{"compound": "HgCl2 (mercury(II) chloride)", "space_group": "No. 225", "method": "r²SCAN+D3(BJ)", "heat of formation [eV per atom]": -0.57, "expt.": "HgCl2 (HgCl2 type, Pnma): formation enthalpy -55 kcal/mol (298 K)"}
{"compound": "Co1 Cu1 Sn4", "space_group": "No. 97", "method": "PET-OMat-S (machine-learned potential)", "heat of formation [eV per atom]": -0.01}
{"compound": "Al1 Co3 Ge2 Ti2 W1", "space_group": "No. 6", "method": "DFT-HSE06", "remark": "doubtful: it includes the strain energy of another functional's geometry", "heat of formation [eV per atom]": -0.22}
{"compound": "F4 H1 K5", "space_group": "No. 166", "method": "PET-MAD-S 1.6 (machine-learned potential)", "heat of formation [eV per atom]": -2.43}
{"compound": "As2 In3 P1", "space_group": "No. 6", "system": "44% unlike-species pairs, Pm ordering", "method": "DFT-r2SCAN", "heat of formation [eV per atom]": -0.38}
{"compound": "Ge2 Ni1 Pt1 Ti2", "space_group": "No. 160", "method": "DFT-PBEsol", "heat of formation [eV per atom]": -0.80}
{"compound": "HfSi (hafnium monosilicide)", "space_group": "No. 65", "method": "LAK", "heat of formation [eV per atom]": -0.33, "expt.": "HfSi (Pnma): formation enthalpy -142.26 kJ/mol"}
{"compound": "S7 Se3 Sn4 Zr1", "space_group": "No. 156", "method": "r²SCAN+rVV10", "heat of formation [eV per atom]": -0.77}
{"compound": "Al3 Pt1", "space_group": "No. 194", "method": "RPA@r²SCAN", "heat of formation [eV per atom]": -0.50}
{"compound": "O4 W1 Zr1", "space_group": "No. 141", "method": "DFT-r2SCAN", "remark": "doubtful: it includes the strain energy of another functional's geometry", "heat of formation [eV per atom]": -2.60}
{"compound": "HfMoW2Si4", "space_group": "Pmmm", "method": "DFT-HSE06", "heat of formation [eV per atom]": 0.02}
{"compound": "C3 Ge5 Si7 Ta1", "space_group": "No. 160", "method": "DFT-HSE06", "remark": "doubtful: it includes the strain energy of another functional's geometry", "heat of formation [eV per atom]": 0.36}
{"compound": "Pb3 S1 Se1 Te1", "space_group": "No. 15", "method": "SCAN", "remark": "doubtful: it includes the strain energy of another functional's geometry", "heat of formation [eV per atom]": -0.48}
{"compound": "Mo1 Ni2 Ta1 Ti2", "space_group": "No. 99", "method": "DFT-HSE06", "heat of formation [eV per atom]": -0.21}
{"compound": "Fe3Co4Ge2", "space_group": "P-3m1", "method": "DFT-HSE06", "remark": "doubtful", "heat of formation [eV per atom]": -0.31}
{"compound": "GaSe (gallium(II) selenide)", "space_group": "No. 216", "method": "DFT-HSE06", "remark": "doubtful: it includes the strain energy of another functional's geometry", "heat of formation [eV per atom]": -0.20, "expt.": "GaSe (phase not stated): formation enthalpy -146.4 kJ/mol (298 K)"}
{"compound": "Au2 Ga5 In1 Sr2", "space_group": "No. 5", "method": "GAM", "heat of formation [eV per atom]": -0.28}
{"compound": "Al1 Ga5 N3 Sb3", "space_group": "No. 8", "method": "DFT-PBEsol", "heat of formation [eV per atom]": -0.21}
{"compound": "Ca1 I4 In2", "space_group": "No. 12", "method": "DFT-PBEsol", "heat of formation [eV per atom]": -1.09}
{"compound": "Au1 Co2 Hf2", "space_group": "No. 127", "method": "PET-OMat-S (machine-learned potential)", "heat of formation [eV per atom]": -0.46}
{"compound": "Co1 O6 Pb2 Sb1", "space_group": "No. 225", "method": "DFT-r2SCAN", "heat of formation [eV per atom]": -1.32}
{"compound": "NiSe2 (nickel diselenide)", "space_group": "No. 61", "method": "PET-OMat-S (machine-learned potential)", "remark": "doubtful: it includes the strain energy of another functional's geometry", "heat of formation [eV per atom]": -0.23, "expt.": "NiSe2 (Pa-3): formation enthalpy -108.9 kJ/mol (298 K, quoted from Gmelin's Handbook of Inorganic Chemistry)"}
{"compound": "Cs1 F6 Li1 Zr1", "space_group": "No. 149", "method": "SG4", "remark": "doubtful: it includes the strain energy of another functional's geometry", "heat of formation [eV per atom]": -3.35}
{"compound": "Sc2Ni4AlSi3", "space_group": "P-4m2", "method": "DFT-r2SCAN", "heat of formation [eV per atom]": -0.79}
{"compound": "Li2TaO3", "space_group": "Immm", "method": "LAK", "remark": "doubtful: it includes the strain energy of another functional's geometry", "heat of formation [eV per atom]": -2.61}
{"compound": "Cu1 Sb1 Sr2", "space_group": "No. 225", "method": "DFT-HSE06", "heat of formation [eV per atom]": -0.64}
{"compound": "PbSn2ZnSe4", "space_group": "P4mm", "method": "DFT-PBEsol", "heat of formation [eV per atom]": -0.39}
{"compound": "As1 Ga1 H1 Na1", "space_group": "No. 186", "method": "MACE-MPA-0 (machine-learned potential)", "heat of formation [eV per atom]": -0.37}
{"compound": "Ga6 Sr1", "space_group": "No. 123", "method": "DFT-r2SCAN", "heat of formation [eV per atom]": -0.30}
{"compound": "Ca1 Ge2 S3", "space_group": "No. 164", "method": "DFT-HSE06", "heat of formation [eV per atom]": -0.82}
{"compound": "Sc2 Se1", "space_group": "No. 186", "method": "DFT-r2SCAN", "heat of formation [eV per atom]": -1.14}
{"compound": "WN2 (tungsten dinitride)", "space_group": "No. 166", "method": "PET-OMat-S (machine-learned potential)", "heat of formation [eV per atom]": 0.23}